DFT results

compound, space group, theory, formation energy [eV/atom], lab value
tetragonal PdTl2Br5Cl, I4mm, r2SCAN+rVV10, -0.71, -
monoclinic Ca3BrCl2F3, C2/m, GGA-PBE, -3.11, -
orthorhombic CuCs3O3, Cmcm, r2SCAN meta-GGA, -1.13, -
3R-Nb2CS2, -, r2SCAN+rVV10, -1.02, -
cubic HfNH, F-43m, r2SCANh, -1.35, -
cubic Pd2LuSb, Fm-3m, GGA-PBE, -0.82, -
monoclinic RuNaTeO6, P2/c, r2SCAN+rVV10, -1.27, -
tetragonal BaPoF4, I4/mcm, r2SCAN meta-GGA, -2.95, -
PbBi2O4, C2/m, r2SCAN+rVV10, -1.26, -
monoclinic barium monoferrite, C2, r2SCAN+U, -2.15, -
monoclinic GaCoLu2O6, P21/c, r2SCAN+U, -2.81, -
tetragonal TiCoSb2O6, I-42d, r2SCAN+U, -1.94, -
cubic VOs2Si, Fm-3m, GGA-PBE, -0.33, -
Li2VIO7, P1, r2SCAN+U, -1.51, -
orthorhombic CoAgF4, Cmmm, r2SCAN+U, -1.83, -
TlAuSe, Cmcm, GGA-PBE, -0.26, -
orthorhombic rubidium metaphosphate, Pnma, HSE06 hybrid DFT, -2.35, "RbPO3 (P21/c): formation enthalpy = -1237 kJ/mol (298.15 K, National Bureau of Standards evaluation of decomposition pressures)"
tetragonal Pd2RaAs2, I4/mmm, r2SCAN meta-GGA, -0.75, -
L12 Co3Ti, -, GGA-PBE, -0.26, -
Rb2Pd3F12, P-4, r2SCAN meta-GGA, -1.83, -
cubic Ag2MgNd, Fm-3m, GGA-PBE, -0.29, -
Li2MgCr2O8, P-3, r2SCAN meta-GGA, -2.19, -
orthorhombic AuCsO2, Immm, r2SCANh, -0.85, -
hexagonal NbKS2, P63/mmc, r2SCAN meta-GGA, -1.40, -